DD-PBE0 run on C6H8N10O10 (P-1), +1% biaxial strain in the (001) plane, other dimensions held finished: theoretical band-gap energy = 5.13 eV
HSE06 run on PbO2 (I4/m) finished: theoretical band-gap energy = 1.36 eV; vs experiment: PbO2 (β, P42/mnm): optical gap = 1.7 eV
SG4 run on Mo (Im-3m), +1.2% uniaxial strain along [001] finished: theoretical band-gap energy = 0.00 eV; vs experiment: unstrained Mo (Im-3m): band gap = 0 eV (a metal, no gap)
GFN1-xTB (tight binding) run on pseudobrookite-type magnesium dititanate, under +1.8% shear between [010] and [100] finished: theoretical band-gap energy = 1.81 eV; vs experiment: unstrained MgTi2O5 (Cmcm): band gap = 3.6 eV (298 K)
r²SCAN run on ZnAg2SiSSe3 (No. 8), Cm-type order, 50% pairs of dissimilar atoms finished: theoretical band-gap energy = 1.29 eV
HSE06 run on CaAgBi (P63mc), at 2 GPa finished: theoretical band-gap energy = 0.22 eV
BEEF-vdW run on Ni3CuIn2 (P3m1), on the lattice of Au3CuIn2 finished: theoretical band-gap energy = 0.00 eV
r²SCAN run on HfCdMgO4 (No. 74), in the MgZnHfO4 lattice finished: theoretical band-gap energy = 3.72 eV
rVV10 run on AgSb2Br12 (No. 2), (001) plane strained biaxially by +1.2% finished: theoretical band-gap energy = 0.00 eV
r²SCAN run on Zn2Cd3Te5 (No. 8) finished: theoretical band-gap energy = 1.42 eV; vs experiment: Zn0.40Cd0.60Te (alloy, F-43m): band gap = 1.84 eV (film, 4.5 K, exciton photoluminescence plus binding energy)
MS-PBEl run on niggliite (SnPt), under +3.6% shear between [11-20] and [1-100] finished: theoretical band-gap energy = 0.00 eV; vs experiment: unstrained SnPt (B8_1, P63/mmc): band gap = 0 eV (a metal, no gap)
BEEF-vdW run on AlGa2NAs2 (No. 156), in the Ga2AlNP2 lattice finished: theoretical band-gap energy = 0.00 eV
mBEEF run on Ga2In2AsSb3 (No. 99) finished: theoretical band-gap energy = 0.00 eV
r²SCAN run on TiCoNiAl (P4222) finished: theoretical band-gap energy = 0.00 eV
HSE06@PBE run on SnClI (No. 62), -1% axial strain in the [010] direction finished: theoretical band-gap energy = 3.14 eV
HSE06 run on GaMgBSe2STe (No. 1) finished: theoretical band-gap energy = 2.97 eV
HSE06 run on PbZn2O3 (Immm) finished: theoretical band-gap energy = 2.74 eV
HSE06 run on In2Ga3N3Sb2 (R3m) finished: theoretical band-gap energy = 0.00 eV
HSE06 run on MgSn3O4 (No. 38) finished: theoretical band-gap energy = 1.43 eV
HSE12 run on NbZrGe2 (No. 187), 5 GPa finished: theoretical band-gap energy = 0.00 eV
TASK run on Ga2S2Te (No. 109), +0.5% axial strain in the [100] direction finished: theoretical band-gap energy = 3.13 eV
HSE06 run on Zn3HgS3Te (No. 160), (0001) plane strained biaxially by -0.8% finished: theoretical band-gap energy = 0.00 eV
HSE06 run on CoLiC4O4 (No. 215), 2 GPa finished: theoretical band-gap energy = 5.48 eV
PBEsol run on NbV5Ta (No. 2), 5 GPa finished: theoretical band-gap energy = 0.00 eV
PBEsol+DMFT run on chromium nitride (CrN) (No. 139) finished: theoretical band-gap energy = 0.30 eV
r2SCAN0 run on ZnMg2O3 (No. 11) finished: theoretical band-gap energy = 4.87 eV
HSE06+D3 run on Sn2ZrHf2Se10 (No. 164), (0001) plane strained biaxially by -2% finished: theoretical band-gap energy = 0.83 eV
r²SCAN run on zinc blende manganese mononitride finished: theoretical band-gap energy = 0.28 eV
HSE06 run on Cu2MgSiSSe3 (No. 8), Cm-type order, 67% pairs of dissimilar atoms finished: theoretical band-gap energy = 2.22 eV
MVS run on Bi6RuO12 (No. 148) finished: theoretical band-gap energy = 0.00 eV
r2SCAN+D3(BJ) run on Ag (Im-3m), +3.6% uniaxial strain along [001] finished: theoretical band-gap energy = 0.00 eV; vs experiment: unstrained Ag (Fm-3m): band gap = 0 eV (a metal, no gap)
HSE06 run on Zn5Hg2O7 (No. 119) finished: theoretical band-gap energy = 0.62 eV